| Compound | Space group | Case | measured | Functional | Remark | Result |
|---|---|---|---|---|---|---|
| Cu<sub>2</sub>CdZnO<sub>4</sub> | No. 123 | - | - | SevenNet-l3i5 (machine-learned potential) | - | formation energy -0.68 eV atom⁻¹ |
| ThCr2Si2-type BaCo<sub>2</sub>As<sub>2</sub> | No. 139 | no spin | - | DFT (PBE) | - | E − E(FM start) 19.94 meV per Co atom |
| Sc<sub>2</sub>Y<sub>2</sub>AlN<sub>5</sub> | No. 160 | - | - | MACE-MPA-0 (machine-learned potential) | - | formation energy -1.61 eV atom⁻¹ |
| stannite Cu<sub>2</sub>HgGeS<sub>4</sub> | - | -1% biaxial strain in the (001) plane | - | r2SCAN meta-GGA | - | energy difference ΔE with respect to the unstrained lattice 1.176 meV per atom; average in-plane stress (tensile positive) -0.861 GPa |
| VI<sub>2</sub> (vanadium(II) iodide) | No. 164 | - | - | PBE+D3(BJ) | - | magnetic moment per atom 1.00 μ_B/atom |
| BaH2 | Pnma | - | volume 18.54 Å³/atom (diffraction) | CHGNet 0.3.0 (machine-learned potential) | - | average volume per atom 18.8 Å3/atom |
| VSn<sub>2</sub>S<sub>3</sub>Se<sub>3</sub> | No. 156 | - | - | PBE+D3(BJ) | - | formation energy -0.50 eV atom⁻¹ |
| perovskite SrTaNO2 | I4/mcm | - | - | PET-OMat-S (machine-learned potential) | - | average volume per atom 13.3 Å3/atom |
| Hf<sub>2</sub>CN | No. 123 | -0.8% biaxial strain in the (001) plane | - | revTPSS | - | average volume per atom 11.7 Å3/atom |
| B2 AuCd | No. 221 | - | formation enthalpy -37.8 kJ/mol | PET-MAD-S 1.6 (machine-learned potential) | - | formation energy -0.20 eV atom⁻¹ |
| Hf<sub>2</sub>ZrTiN<sub>4</sub> | No. 10 | - | - | PET-OMat-S (machine-learned potential) | - | formation energy -1.79 eV atom⁻¹ |
| CuAu-type In<sub>0.5</sub>Ga<sub>0.5</sub>As | - | - | - | DFT-LDA | - | bulk modulus B<sub>0</sub> 65 GPa |
| MnO (manganous oxide) | No. 131 | - | MnO (Fm-3m): volume 10.97 Å³/atom (diffraction) | DFT (PBEsol) | not the ground state | average volume per atom 10.9 Å3/atom |
| In2Ga2SeTe3 | Pmm2 | - | - | DFT (PBEsol) | - | average volume per atom 25.8 Å3/atom |
| PdP6H12O4 | C2/m | - | - | SevenNet-0 (machine-learned potential) | doubtful: it includes the strain energy of another functional's geometry | formation energy -0.49 eV atom⁻¹ |
| Mg3Zn5O8 | Pm | - | - | r2SCAN meta-GGA | - | average volume per atom 11.8 Å3/atom |